Task: estimate the r²SCAN result for MgZn5Se2Te4 (P3m1, #156) (+2.4% biaxial strain in the (0001) plane).
Answer: volume per atom 28.3 Å^3/atom

Task: estimate the rVV10 result for AsOF (Cc, #9) (at 4 GPa).
Answer: volume per atom 14.0 Å^3/atom

Q: What does GGA-PBEsol give for K2MnF4 (Fmmm, #69)?
A: The volume per atom is 16.3 Å^3/atom.

Task: estimate the r²SCAN result for In2CdTe2 (P21/m).
Answer: volume per atom 31.4 Å^3/atom

Task: estimate the PET-OMat-S (machine-learned potential) result for Pt2Si3 (P63/mmc, #194) (at 8 GPa).
Answer: volume per atom 15.5 Å^3/atom

Task: estimate the HSE12 result for AlB2 (P6/mmm, #191) (+1% uniaxial strain along [1-100]).
Answer: volume per atom 8.5 Å^3/atom

Task: estimate the r²SCAN result for Sc2Ti2MoAl3 (I-4m2, #119).
Answer: volume per atom 17.4 Å^3/atom

Task: estimate the MS0 result for BaPtIrGa2 (I-4m2, #119).
Answer: volume per atom 20.6 Å^3/atom

Q: What does r2SCAN+D3(BJ) give for C28H32CdO9 (C2, #5) (at 1.5 GPa)?
A: The volume per atom is 8.4 Å^3/atom.
In experiments on C28H32CdO9 (C2) at ambient pressure, the volume is 9.73 Å³/atom (295 K, diffraction).

Q: What does r2SCAN+rVV10 give for C4Cl4S3 (P-1, #2)?
A: The volume per atom is 20.4 Å^3/atom.
Measurements on it find a volume of 21.18 Å³/atom (180 K, diffraction).

Task: estimate the rev-vdW-DF2 result for SrScNi2Ga2 (P-3m1, #164).
Answer: volume per atom 19.0 Å^3/atom

Task: estimate the r²SCAN result for V2Mn3Al (P4/mmm, #123) (remark: doubtful).
Answer: volume per atom 13.8 Å^3/atom

Task: estimate the r²SCAN result for BaSrTaNbO6 (F-43m, #216).
Answer: volume per atom 13.5 Å^3/atom

Q: What does GGA-PBEsol give for FeCoGa (P3m1, #156)?
A: The volume per atom is 11.2 Å^3/atom.

Q: What does SevenNet-0 (machine-learned potential) give for Co2TiCu2 (R-3m, #166)?
A: The volume per atom is 12.5 Å^3/atom.

Task: estimate the GGA-PBEsol result for HfSnSi4CGe5 (R3, #146).
Answer: volume per atom 19.5 Å^3/atom

Task: estimate the GGA-PBEsol result for HfTi3Si4 (Pmmm) (-1% uniaxial strain along [100]).
Answer: volume per atom 14.8 Å^3/atom

Q: What does PBEsol+D3(BJ) give for XeF4 (I4/m, #87) (at 4 GPa)?
A: The volume per atom is 13.3 Å^3/atom.

Q: What does rVV10 give for C20Br14N4 (P-1, #2) (at 3 GPa)?
A: The volume per atom is 16.6 Å^3/atom.

Task: estimate the LDA result for Li (I4/mmm).
Answer: volume per atom 19.0 Å^3/atom
Measurements on Li (Im-3m) find a volume of 21.63 Å³/atom (293 K, diffraction).

Q: What does rev-vdW-DF2 give for As8Te3 (R-3m, #166) (-1.5% biaxial strain in the (0001) plane)?
A: The volume per atom is 24.2 Å^3/atom.

Q: What does GGA-PBEsol give for Ba2IrPtSe6 (Fm-3m, #225) (at 6 GPa)?
A: The volume per atom is 23.3 Å^3/atom.

Task: estimate the r2SCAN+rVV10 result for Ti2Pt2S3Se5 (Pm, #6).
Answer: volume per atom 21.1 Å^3/atom

Q: What does GGA-PBEsol give for BaCa3Ge4O12 (Pm) (-2.4% biaxial strain in the (100) plane)?
A: The volume per atom is 10.5 Å^3/atom.